Computed values

MACE-MPA-0 (machine-learned potential) run on La₃Y₃In₂GaGe₃ (space group C2, #5) finished: atomic volume = 27.0 Å^3/atom
r2SCAN meta-GGA run on Ba₅SrO₂Se₄ (space group C2/m, #12) finished: lowest ω_opt(Γ) (< 0 if imaginary) = 42.55 cm-1
HISS+SOC run on Pb₂SeTe (space group R3̄m, #166) finished: calculated direct band gap = 0.212 eV [measured: PbSe0.5Te0.5 (alloy, Fm-3m): band gap = 0.3 eV (300 K, optical gap)]
DFT (PBEsol) run on ZrGaAl2 (space group I4/mmm) finished: lowest ω_opt(Γ) (< 0 if imaginary) = 79.28 cm-1, basal-plane resistivity due to electron-phonon scattering at 300 K = 11.28 μΩ·cm, phonon contribution to the c-axis resistivity at 300 K = 12.63 μΩ·cm, λe-ph = 0.231, mean free path of electrons at 300 K = 13.96 nm
DFT (PBEsol) run on HfAuZn (space group P-6m2) finished: ΘD (elastic) = 261.6 K
SG4 run on Mg₆In₂N (space group Fm3̄m, #225) finished: calculated bandgap energy = 0.00 eV
HSE06 hybrid DFT run on CuCd₂GaS₄ (space group I4̄, #82) (remark: without LO-TO splitting) finished: highest phonon wavenumber at q = 0 (without LO–TO splitting) = 346 cm-1
MS0 run on NbTiSi (space group I4/mmm, #139) finished: D(E) averaged from about 0.2 eV below to about 0.2 eV above EF = 0.597 states/eV per atom
HSE06 hybrid DFT run on KRbAg₂ZrTe₄ (space group P2, #3) finished: calculated bandgap energy = 2.03 eV
HSE06 hybrid DFT run on NiSb2 (space group Fm-3m) finished: D(E) averaged from about 0.2 eV below to about 0.2 eV above EF = 0.221 states/eV per atom, average electron speed at the Fermi level = 6.735 10⁵ m/s
WC run on BeO (space group F4̄3m, #216) finished: calculated bandgap energy = 6.72 eV [measured: BeO (wurtzite, P63mc): band gap = 10.6 eV]
r2SCAN+rVV10+SOC run on LaRhSn₃ (space group I4mm, #107) finished: formation energy from the elements = -0.73 eV atom⁻¹